Computed values

| Crystal | Space group | System | observed | Theory | Remark | Result |
|---|---|---|---|---|---|---|
| P1 Ta1 | P6₃/mmc | at 7.5 gigapascals | P1 Ta1 (non-centrosymmetric body-centred tetragonal (NbAs type), I41md) at ambient pressure: highest zone-centre phonon = 410.9 cm⁻¹ (single crystal, 300 K, polarized micro-Raman) | MACE-MPA-0 (machine-learned potential) | without LO-TO splitting | highest-frequency Γ mode without LO–TO splitting 412 cm^-1 |
| Cl2 Na2 Ni3 P2 | C2/c | - | - | GGA-PBEsol | - | a-axis lattice constant 5.412 Å; unit cell dimension b 24.75 Å; unit cell dimension c 5.374 Å; mass density 3.787 g/cc; mean distance to the closest neighbouring atom 2.398 Å; β (conventional cell) 120.2 ° |
| Ag1 Co6 | P3̄m1 | - | - | GGA-PBEsol | - | mass density 9.658 g/cc; mean distance to the closest neighbouring atom 2.423 Å; a-axis lattice constant 2.529 Å; unit cell dimension c 28.64 Å; avg. NN distance at the Ag site (12 neighbors) 2.642 Å |
| N2 Ta1 W1 | P3m1 | under uniaxial strain of -2% in the [0001] direction | - | DFT-LDA | - | density of states within about 0.2 eV of the Fermi energy 0.654 states/eV per atom; average Fermi velocity 3.162 10⁵ m/s; E_strained − E_unstrained 4.622 meV/atom; σ (uniaxial, tension positive) -6.109 GPa |
| TiMoCN | P3m1 | - | - | DFT-LDA | doubtful: it includes the strain energy of another functional's geometry | ΔHf -0.8 eV per atom |
| Ag1 Br2 Cu1 | R3m | ε = +2.25% along [0001], all other strain components zero | - | GFN1-xTB (tight binding) | - | me* 0.54 m_0 |
| Ni3Fe | I4/mmm | +1.2% biaxial strain in the (001) plane | - | GGA-PBEsol | - | out-of-plane strain normal to (001) -1.411 % |
| As2 Cl2 Pt1 Zr1 | P2/m | at 6 gigapascals | - | GGA-PBE | - | density of states within about 0.2 eV of the Fermi energy 0.349 states/eV per atom |
| Al1 La2 O6 Sc1 | P4/mmm | at 4 gigapascals | - | r²SCAN | - | volume per atom 12 Å³ per atom |
| Al1 Ga2 In1 O6 | R3 | - | - | GW (G₀W₀@PBE) | - | computed minimum direct band gap 4.657 eV |
| O2 Ti1 | P3₂21 | (0001) in-plane biaxial strain of -1.6% | - | GGA-PBE | - | lowest zone-centre optic mode frequency (negative when imaginary) -28.11 cm^-1 |
| Ba1 O3 Ti1 | Amm2 | at 5 gigapascals | Ba1 O3 Ti1 (Amm2): a = 3.99, b = 5.669, c = 5.682 Å (diffraction, on the paper's own axes); Ba1 O3 Ti1 (tetragonal, P4mm) at ambient pressure: density = 6.02 g/cm³ (calculated from crystal structure) | GGA-PBEsol | - | a-axis lattice constant 3.932 Å; unit cell dimension b 5.580 Å; unit cell dimension c 5.584 Å; mass density 6.322 g/cc; mean distance to the closest neighbouring atom 2.082 Å; shortest Ba–neighbor distance in the first coordination shell 2.745 Å |